| Crystal | Space group | Case | Functional | Remark | Result | measured |
|---|---|---|---|---|---|---|
| ZnY2GeN4 | I-42m | - | N12 | - | elastic Debye temperature θ_D 353.4 K | - |
| Cu3HgZn | C2/c | - | PET-OMat-S (machine-learned potential) | - | Hill shear modulus 16.78 GPa; VRH Young's modulus 47.84 GPa; Poisson's ratio (Voigt–Reuss–Hill average) 0.426; v_L (polycrystal) 3.499 km s⁻¹; polycrystalline shear wave velocity 1.259 km s⁻¹; elastic Debye temperature θ_D 175.3 K | - |
| Pt7Ni5 | Pmm2 | -1% biaxial strain in the (010) plane | DFT-PBEsol | - | largest Ni–ligand distance in the first coordination shell 2.896 angstrom; (010) out-of-plane strain 1.086 % | - |
| Ga2AlN3 | C222 | - | M11 | - | theoretical minimum direct energy gap 9.327 eV | Ga2AlN3 (alloy, P63mc): band gap = 4.09 eV (film, photoluminescence peak) |
| Ni3Pt9Al4 | Amm2 | - | DFT-PBEsol | - | density of states within about 0.4 eV of the Fermi energy 0.692 states/eV per atom | - |
| BaB2PbO6 | R-3 | - | SevenNet-0 (machine-learned potential) | - | bulk modulus 75 GPa | - |
| VMoP2 | P-6m2 | - | hybrid DFT (HSE06) | - | density of states within about 0.4 eV of the Fermi energy 0.415 states/eV per atom | - |
| Ti6O | P-31m | - | hybrid DFT (HSE06) | - | theoretical energy band gap 0.00 eV | - |
| Hf6CuTe2 | P-62m | - | PET-MAD-S 1.6 (machine-learned potential) | without LO-TO splitting | highest Γ-point phonon frequency 229 1/cm | - |
| MgHgSe2 | P-4m2 | - | DFT-PBEsol | - | density ρ 5.770 g/cm^3; mean nearest-neighbor separation 2.604 angstrom; cell length a 4.296 angstrom; c-axis length 11.94 angstrom; mean distance d_avg of the 4 nearest atoms from the Mg site 2.577 angstrom | - |
| Na2MgGeS4 | I-42m | - | DFT-PBEsol | - | elastic modulus C13 14.41 GPa; elastic modulus C33 112.2 GPa; elastic modulus C44 9.60 GPa; Poisson's ratio (Voigt–Reuss–Hill average) 0.311; v_L (polycrystal) 4.414 km s⁻¹; polycrystalline shear wave velocity 2.312 km s⁻¹ | - |
| W2CoPtSi2 | R-3m | - | hybrid DFT (HSE06) | - | formation energy per atom 0.43 eV atom⁻¹ | - |